Calculated properties

* trigonal Ga6 In6 S6 Se5 Te1 (P31m): DFT (LDA) (remark: doubtful: it includes the strain energy of another functional's geometry) formation energy -0.55 eV/atom
* rock-salt AlAs: optB88-vdW (remark: doubtful: it includes the strain energy of another functional's geometry) formation energy -0.27 eV/atom; vs measured: AlAs (cubic, F-43m): formation enthalpy = -116.3 kJ/mol (298 K)
* orthorhombic TiO$_2$ (titanium oxide) (Pnma): SevenNet-l3i5 (machine-learned potential) formation energy -3.04 eV/atom; vs measured: TiO2 (P42/mnm): formation enthalpy = -943.9 kJ/mol, or -3.261 eV/atom (298 K, CODATA review of thermochemical data)
* TaNbSe8 (P422): DFT (PBEsol) formation energy -0.57 eV/atom
* monoclinic Ni1 S1 Se1 (P2$_1$/c): DFT (PBE) formation energy -0.24 eV/atom
* monoclinic C1 Ge5 Si5 Sn1 (Cm): PET-OMat-S (machine-learned potential) formation energy 0.12 eV/atom
* rhombohedral ordered Sc$_{0.5}$In$_{0.5}$N (R-3m): DFT (PBEsol) (remark: doubtful: it includes the strain energy of another functional's geometry) formation energy -0.93 eV/atom
* rhombohedral BiI3 (R-3), sheet, 1 layer: PBEsol+D3 (remark: doubtful: it includes the strain energy of another functional's geometry) formation energy -0.73 eV/atom